With r²SCAN, we obtain for ZrAuCuSn [Pmmm] an electronic DOS in a window of about ±0.2 eV centered on the Fermi energy of 0.436 states/eV per atom, a Fermi velocity averaged over the Fermi surface of 5.492 10⁵ m/s, a ħω_p (directional average) of 4.683 eV and a product of resistivity and electron mean free path, averaged over directions of 14.32 10⁻¹⁶ Ω m².

Calculations on cubic ZrCoNiZn [F-43m] (+1% strain along the [111] axis, no transverse cell relaxation) with HSE06 yield an electronic DOS in a window of about ±0.2 eV centered on the Fermi energy of 0.663 states/eV per atom, a Fermi velocity averaged over the Fermi surface of 3.939 10⁵ m/s, a strain-induced change in total energy of 1.140 meV/atom and a σ (uniaxial, tension positive) of 2.583 GPa.

Calculations on rhombohedral SrIrCuZn [R3m] (-1.5% strain along the [1-100] axis, no transverse cell relaxation) with r²SCAN yield an electronic DOS in a window of about ±0.2 eV centered on the Fermi energy of 0.422 states/eV per atom, a Fermi velocity averaged over the Fermi surface of 5.033 10⁵ m/s, a strain-induced change in total energy of 2.618 meV/atom and a σ (uniaxial, tension positive) of -2.688 GPa.

With LDA, we obtain for Co2FeAl [P4/mmm] an electronic DOS in a window of about ±0.2 eV centered on the Fermi energy of 0.523 states/eV per atom, a Fermi velocity averaged over the Fermi surface of 3.426 10⁵ m/s, a degree of spin polarisation around EF of 1.00 % and a maximum site-projected spin moment of 2.552 Bohr magnetons. Experiment gives CoFe0.5Al0.5 (Pm-3m) an ordered moment of 2.68 μB (film, 10 nm, for Fe, 300 K, XMCD sum rules).